Within r2SCAN meta-GGA, a neutral calcium antisite on the gallium site (Ca_Ga) in GaIn6Ca (P4/mmm, #123) (supercell size: 32 atoms, reference: pure elements) is found to have an E_form of -1.6 eV.
Within r2SCAN-L, Zr5Ga4 (P63/mcm) is found to have a density of states within about 0.4 eV of the Fermi energy of 0.903 states/eV per atom.
Within DFT (PBEsol), the neutral sulfur vacancy (V_S) (site 5 of 5) in Zn8S5SeTe2 (P3m1, #156) (supercell size: 64 atoms, reference: pure elements) is found to have an E_form of 3.6 eV.
Within r2SCAN meta-GGA, AgScTe2(11-20) (R3m, #160) (8.4 Å thick layer) is found to have an ionization potential of 5.5 eV.
Within MACE-MPA-0 (machine-learned potential), Bi8Pt7AlYb8 (P-4m2, #115) (dopants on mutually distant sites) is found to have a pair binding energy (negative = bound) of 0.042 eV.
Within DFT (PBEsol), lead replacing vanadium (Pb_V) in VN (I41md, #109) (sublattice concentration 1/18) is found to have a substitution energy E_sub of 9.1 eV.
Arsenic replacing tin (As_Sn) (10-fold site) in Sn4AgPd2 (R-3m, #166) (sublattice concentration 1/16) was studied in r2SCAN+SOC (remark: doubtful: it includes the strain energy of another functional's geometry), where its substitution energy E_sub equals 0.3 eV.
Within r2SCAN meta-GGA, the neutral fluorine vacancy (V_F) in Na2CsH2F (Immm, #71) (30-atom simulation cell) is found to have a mean radial shift ⟨Δr⟩ of the defect's first neighbours (negative if inward) of 0.071 angstrom and a maximum atomic displacement in the host lattice of 0.162 angstrom.
Within DFT (PBEsol), Ti3Pt2NiSi3 (P3m1) is found to have a calculated energy band gap of 0.9 eV.
Within HSE06 hybrid DFT, La substituting for Ba in Ba2CaReO6 (Fm-3m) (1 in 8) (remark: doubtful: it includes the strain energy of another functional's geometry) is found to have a substitution energy E_sub of -0.3 eV.
Within HSE06 hybrid DFT, Mg2NF (I41/amd) is found to have a volume of 11 Å3/atom. Experiment gives it a volume of 11.00 Å³/atom (diffraction).
Within AM05, Zn2HgSSe2(100) (I-4m2, #119) (8.0 Å thick layer) is found to have an ionization potential of 5.3 eV.